First-principles data

formula	space group	case	lab value	functional	remark	result
RhKCs2F6	Fm-3m, #225	-	-	HSE06 hybrid DFT	-	calculated energy band gap 4.66 eV
La4As3N	Pm-3m, #221	-	-	DFT (PBEsol)	doubtful: the cell and its end members may not have kept one structure	E_mix (ref. LaN and LaAs, both Fm-3m) 246.4 meV atom⁻¹
Au6PdMg2 (010) surface	C2/m, #12	7.9 Å thick layer	-	r2SCAN+SOC	doubtful	DOS within ~0.2 eV of EF 0.335 states/eV per atom
AlIrV6	Pm-3, #200	neutral vanadium-site vacancy (v_V), calculated in a cell of 32 atoms	-	rev-vdW-DF2	-	DOS within ~0.4 eV of EF 0.992 states/eV per atom
Sn4Ni15Sb	P4/mmm, #123	-	-	DFT (PBEsol)	-	shear modulus (VRH average) 90.42 GPa; E_Hill 234.4 GPa; C11 286.9 GPa; C12 143.0 GPa; C13 145.1 GPa; C33 284.7 GPa
BiCaO2I (110) surface	Cmcm, #63	15.7 Å thick layer	-	HSE06 hybrid DFT	-	γ_surf 0.56 J m⁻²
Au7GaCa6	P1, #1	intermediate pair	-	DFT (PBEsol)	doubtful: the cells may differ in a second way, such as a distortion that only some of them made, so their differences needn't come from the stated change	energy of the pair relative to the two isolated defects -0.234 eV
KCsO	C2/m, #12	neutral K-site vacancy (V_K), calculated in a cell of 36 atoms	-	HSE06 hybrid DFT	-	calculated largest spacing between adjacent energy levels near the Fermi level 1.416 eV; calculated energy gap between occupied and unoccupied states 0.134 eV; net μ_spin per cell 1 μ_B; largest atomic spin magnetic moment 0.436 μ_B
HPbOI (010) surface	Pnma, #62	6.3 Å thick layer	-	DFT (PBEsol)	-	ionisation energy 5.40 eV
MoZr2Mg (110) surface	P4/mmm, #123	9.6 Å thick layer	-	vdW-DF-cx	-	workfunction 4.27 eV
RuTiSr3O7	I4mm, #107	neutral O-site vacancy (V_O) (next to 2 Ru), calculated in a cell of 48 atoms	-	HSEsol	-	net μ_spin per cell 8 μ_B; largest atomic spin magnetic moment 1.640 μ_B
PdCo2Ta4Se12	C2/m	sheet, 2 layers	-	rVV10	-	workfunction 5.26 eV
Al4InN5	Imm2, #44	neutral In antisite on the Al site (In_Al) (site 1 of 2), calculated in a cell of 50 atoms	Al0.8In0.2N (alloy, P63mc): band gap = 4.44 eV (film, in the basal plane, 300 K, spectroscopic ellipsometry)	r2SCAN meta-GGA	-	calculated largest spacing between adjacent energy levels near the Fermi level 2.539 eV; calculated energy gap between occupied and unoccupied states 2.539 eV
AuAgFr2Cl6	I4/mmm, #139	-	-	PET-MAD-S 1.6 (machine-learned potential)	-	average volume per atom 28.6 Å³/atom
Sn4CuAuNi2	P-3m1, #164	-	-	r2SCAN meta-GGA	-	formation energy -0.15 eV per atom
ZnCdMgSeS2	C2, #5	-	-	PET-OMat-S (machine-learned potential)	-	polycrystalline shear wave velocity 2.319 km/s; Debye temperature from elastic wave velocities 267.6 K